Compound  Space group  System  Functional  Remark  Theoretical band gap [eV]  expt.
Ta3VO10  P1, no. 1  -  HSE  -  3.62  -
BaMgGa  P4/nmm, no. 129  -  HSE  -  0.00  -
Cu2CdSnSeS3  Cm, no. 8  -  mTASK  -  0.72  -
Cs4AuCuAs2  C2/m  -1.5% uniaxial strain along [100]  HISS  -  1.72  -
HfMo3S5Te3  P3m1, no. 156  -  DFT-LDA  -  0.00  -
BaRhAg2  R3m, no. 160  -  SCAN  -  0.00  -
YPtAu2  I4/mmm, no. 139  -  rev-vdW-DF2  -  0.00  -
CaBiPO6  P312, no. 149  -  DD-RSH-CAM  -  4.55  -
SrVF6  R-3m, no. 166  -  revPBE0  -  4.12  -
ordered GeS0.25Te0.75  R-3m, no. 166  -  GGA-PBEsol  doubtful: the gap is so narrow that the bands may be crossed or inverted  0.11  -
AgAlSe2  P3m1, no. 156  biaxially strained by -1.5% in the (0001) plane, cell otherwise fixed  HSE  -  1.90  unstrained AgAlSe2 (I-42d): band gap 2.55 eV
ordered BaSe0.25Te0.75  Pmmm, no. 47  -  HSE  -  2.36  -
Sr2AlNbO6  Fm-3m, no. 225  (111) in-plane biaxial strain of +3%  DFT-LDA  -  2.81  -
Pd5SnP  P4/mmm, no. 123  -  HSE  -  0.00  -
ordered Al0.5Ga0.5N  Cmmm, no. 65  -  SCAN0  -  5.39  -
ZrAlB4  Pmmm, no. 47  1/1 superlattice  GGA-PBEsol  -  0.00  -
ordered Mg0.5Zn0.5O  P4/nmm, no. 129  4 GPa  HSE  -  3.85  Mg0.5Zn0.5O (alloy): band gap 4.5 eV (film)
RbBrF2  P63/mmc  +1.5% shear strain between [0001] and [1-100]  DD-RSH-CAM  -  8.04  -
Lu4CS3  I4/mmm  -  HSE  -  0.00  -
ordered Cs0.5K0.5NaSe  P4mm, no. 99  -  HSE  -  2.86  -
Zn2SeTe  P-4m2  +1.5% uniaxial strain along [001], other dimensions held  GGA-PBEsol  -  0.84  unstrained ZnSe0.5Te0.5 (alloy, F-43m): band gap 2.12 eV
La2CuAu  Amm2  -  r²SCAN  -  0.00  -
GeSi2  P-3m1, no. 164  (0001) in-plane biaxial strain of -3%  DFT-LDA  -  0.15  -
La2CCl2  P-3m1  on the lattice of Gd2CCl2  rVV10  doubtful: the gap is so narrow that the bands may be crossed or inverted  0.13  -
K  Im-3m  -2% biaxial strain in the (001) plane  HSE  -  0.00  unstrained K (bcc, Im-3m): band gap 0 eV (a metal, no gap)
LiZn2ScSe4  I-42m, no. 121  1.5 GPa  PBEsol0  -  3.94  -
Sr2AgHg  Amm2, no. 38  -  TPSS  -  0.00  -
Ba2AgAuAsP  Cm  -  r²SCAN  -  0.00  -
ZnGeO3  Amm2, no. 38  under uniaxial strain of +2% in the [010] direction  HSE  -  3.30  -
BeCdSn2Sb3As  Cm, no. 8  -  HSE  -  0.00  -
Ba2RuZnO6  Fm-3m  -2% uniaxial strain along [111]  v2-sregTM  not the ground state  0.00  -
Mg4VSbAs6  Cm, no. 8  in the unit cell of Mg4VPAs6  mBJ  -  0.30  -